[r2SCAN] Hf₂TiSe₂S₄ (R-3m): volume = 23.7 Å³/atom
[r2SCAN] Sr3GaP3 (Cmce): volume = 26.8 Å³/atom [measured: volume 26.57 Å³/atom (200 K, diffraction)]
[r2SCAN] Ti₃Ge₃Sb₂S (P2₁/m): volume = 17.9 Å³/atom
[r2SCAN] FeCoGa₂ (Fm-3m), no spin: volume = 11.5 Å³/atom
[HSE06+D3] BiWO₄Cl (P4/nmm): volume = 15.7 Å³/atom
[BEEF-vdW] Y₂Ni₂Sn (Immm): volume = 20.4 Å³/atom
[r2SCAN] NiZr₂S₄ (Pm): volume = 19.4 Å³/atom
[HSE06+D3] CsKMg(CO₃)₂ (R-3m): volume = 13.4 Å³/atom